First-principles data

DFT (PBE) run on Sn2ScNaO6 in I-42m finished: density = 5.344 g/cm³, mean distance to the nearest neighbour = 2.132 Å, lattice constant a = 5.540 Å, lattice constant c = 8.129 Å, mean distance from the Sn site to its 6 nearest neighbours = 2.069 Å
DFT (PBE) run on HfZrCaPbO6 in F-43m finished: density = 7.143 g/cm³, mean distance to the nearest neighbour = 2.239 Å, lattice constant a = 8.291 Å, mean distance from the Hf site to its 6 nearest neighbours = 2.064 Å
DFT (PBEsol) run on TiSiP2O in Cc finished: density = 2.814 g/cm³, mean distance to the nearest neighbour = 1.923 Å, lattice constant a = 10.72 Å, lattice constant b = 6.460 Å, lattice constant c = 5.246 Å, β of the conventional cell = 90.30 °
DFT (PBE) run on Bi4PO4Br in C2/m finished: density = 8.455 g/cm³, mean distance to the nearest neighbour = 2.410 Å, lattice constant a = 12.75 Å, lattice constant b = 3.887 Å, lattice constant c = 8.222 Å, β of the conventional cell = 102.9 °
DFT (PBE) run on TiZr2HfS8 in P-42m finished: density = 4.565 g/cm³, mean distance to the nearest neighbour = 2.457 Å, lattice constant a = 6.270 Å, lattice constant c = 6.155 Å, mean distance from the S site to its first shell of neighbours = 2.520 Å
DFT (PBEsol) run on MnCoFe2 in P4/mmm (remark: doubtful) finished: density = 8.956 g/cm³, mean distance to the nearest neighbour = 2.445 Å, lattice constant a = 2.451 Å, lattice constant c = 20.88 Å, mean distance from the Mn site to its 12 nearest neighbours = 2.450 Å
DFT (PBE) run on CaLaAlO4 in I4mm finished: density = 5.214 g/cm³, mean distance to the nearest neighbour = 2.063 Å, lattice constant a = 3.732 Å, lattice constant c = 12.35 Å, mean distance from the Al site to its 6 nearest neighbours = 1.935 Å
DFT (PBE) run on Zr2HfC3 in P-3m1 finished: density = 8.524 g/cm³, mean distance to the nearest neighbour = 2.340 Å, lattice constant a = 3.316 Å, lattice constant c = 8.121 Å, mean distance from the Hf site to its 6 nearest neighbours = 2.331 Å
DFT (PBEsol) run on S in P3221 finished: density = 2.160 g/cm³, mean distance to the nearest neighbour = 2.073 Å, lattice constant c = 4.400 Å, mean distance from the S site to its 2 nearest neighbours = 2.073 Å; vs experimental value: S (S8 molecular solid, Fddd): density = 2.07 g/cm³ (298 K)
DFT (PBEsol) run on NiCoFe in Imm2 finished: density = 9.005 g/cm³, mean distance to the nearest neighbour = 2.442 Å, lattice constant a = 2.442 Å, lattice constant b = 3.515 Å, lattice constant c = 7.452 Å, mean distance from the Ni site to its 12 nearest neighbours = 2.471 Å
DFT (PBE) run on VNi2Sb in Fm-3m finished: density = 8.629 g/cm³, mean distance to the nearest neighbour = 2.627 Å, lattice constant a = 6.067 Å, mean distance from the V site to its 8 nearest neighbours = 2.627 Å
DFT (PBEsol) run on TiSiC2 in P63mc finished: density = 3.594 g/cm³, mean distance to the nearest neighbour = 1.913 Å, lattice constant a = 3.222 Å, lattice constant c = 10.28 Å, mean distance from the Ti site to its 4 nearest neighbours = 2.001 Å
DFT (PBEsol) run on Ti2ScHfSi4 in Pm finished: density = 5.662 g/cm³, mean distance to the nearest neighbour = 2.513 Å, lattice constant a = 5.124 Å, lattice constant b = 3.651 Å, lattice constant c = 6.765 Å, β of the conventional cell = 90.31 °
DFT (PBE) run on CoGe3 in P42/mnm finished: density = 6.616 g/cm³, mean distance to the nearest neighbour = 2.325 Å, lattice constant a = 6.603 Å, lattice constant c = 6.374 Å, mean distance from the Ge site to its first shell of neighbours = 2.695 Å
DFT (PBE) run on β-quartz GeO2 in P6222 finished: density = 3.441 g/cm³, mean distance to the nearest neighbour = 1.750 Å, lattice constant a = 5.426 Å, lattice constant c = 5.942 Å, mean distance from the Ge site to its 4 nearest neighbours = 1.750 Å; vs experimental value: GeO2 (rutile structure, P42/mnm): density = 6.279 g/cm³ (298 K)
DFT-LDA run on AlGa2N3 in P63mc finished: density = 5.352 g/cm³, mean distance to the nearest neighbour = 1.902 Å, lattice constant a = 3.130 Å, lattice constant c = 15.25 Å
DFT (PBEsol) run on GaTlTeSe in Ama2 finished: density = 7.256 g/cm³, mean distance to the nearest neighbour = 2.706 Å, lattice constant a = 6.569 Å, lattice constant b = 11.63 Å, lattice constant c = 11.51 Å
PBE+D3(BJ) run on Bi4Se3Te3 in Cm finished: density = 8.042 g/cm³, mean distance to the nearest neighbour = 2.884 Å, lattice constant a = 15.21 Å, lattice constant b = 4.181 Å, lattice constant c = 9.472 Å, β of the conventional cell = 93.86 °
DFT (PBEsol) run on HgAu in P63/mmc finished: density = 14.82 g/cm³, mean distance to the nearest neighbour = 2.784 Å, lattice constant a = 4.355 Å, lattice constant c = 5.423 Å, mean distance from the Hg site to its 6 nearest neighbours = 2.857 Å
DFT (PBEsol) run on Ga2InSb3 in P63mc finished: density = 5.599 g/cm³, mean distance to the nearest neighbour = 2.682 Å, lattice constant a = 4.411 Å, lattice constant c = 21.81 Å, mean distance from the Sb site to its 4 nearest neighbours = 2.711 Å
DFT-LDA run on RbNiF3 in Pm-3m finished: density = 5.390 g/cm³, mean distance to the nearest neighbour = 2.143 Å, lattice constant a = 3.957 Å, mean distance from the Ni site to its 6 nearest neighbours = 1.979 Å; vs experimental value: a = 4.07 Å (3C perovskite, X-ray diffraction); RbNiF3 (6H, P63/mmc): density = 4.742 g/cm³ (single crystal, X-ray density, X-ray diffraction)
DFT (PBEsol) run on InScN2 in P-3m1 finished: density = 6.600 g/cm³, mean distance to the nearest neighbour = 2.268 Å, lattice constant a = 3.227 Å, lattice constant c = 15.72 Å, mean distance from the In site to its 6 nearest neighbours = 2.305 Å
DFT (PBEsol) run on WGaN2 in P63/mmc finished: density = 11.08 g/cm³, mean distance to the nearest neighbour = 2.167 Å, lattice constant a = 2.893 Å, lattice constant c = 11.64 Å, mean distance from the Ga site to its 6 nearest neighbours = 2.323 Å
DFT (PBE) run on monoclinic HfO2 in P21/c finished: density = 9.863 g/cm³, mean distance to the nearest neighbour = 2.089 Å, lattice constant a = 5.164 Å, lattice constant b = 5.208 Å, lattice constant c = 5.346 Å, β of the conventional cell = 99.65 °; vs experimental value: density = 10.108 g/cm³ (monoclinic, baddeleyite type, 298 K, X-ray density), a = 5.117, b = 5.175, c = 5.291 Å (on the paper's own axes)